Simulation summary

At the MACE-MPA-0 (machine-learned potential) level, ZrVS4 [Pc] shows a mean atomic volume of 18.2 Å³ per atom.

According to PET-OMat-S (machine-learned potential), GdCo3Ni2 [P6/mmm] has a mean atomic volume of 13.8 Å³ per atom.

At the BLYP level, VCr3 [Fm-3m] shows a mean atomic volume of 12.3 Å³ per atom.

At the MACE-MPA-0 (machine-learned potential) level, diamond cubic silicon shows a mean atomic volume of 20.4 Å³ per atom. In the lab, it shows a volume of 20.02 Å³/atom (diffraction).

According to DFT (LDA), TaRuO4 [Cmmm] has a mean atomic volume of 10.8 Å³ per atom.

According to MACE-MPA-0 (machine-learned potential), Co3Cu [Pm-3m] has a mean atomic volume of 11.2 Å³ per atom.

At the MEAM (force field) level, Fe4Co6MnNi5 [Fmmm] shows a mean atomic volume of 11.3 Å³ per atom.

According to DFT (LDA), Sn3PbS4 [Pm-3m] has a mean atomic volume of 23.4 Å³ per atom.

At the DFT-PBEsol level, SrZrO2 [R3m] shows a mean atomic volume of 18.7 Å³ per atom.

At the DFT-PBE level, gamma-germanium(IV) nitride shows a mean atomic volume of 10.3 Å³ per atom.

According to PET-OMat-S (machine-learned potential), Sc2MnS3 [Immm] (remark: not the ground state) has a mean atomic volume of 17.5 Å³ per atom.

At the PET-OMat-S (machine-learned potential) level, ZrTiCoSi2 [I-4m2] shows a mean atomic volume of 15.3 Å³ per atom.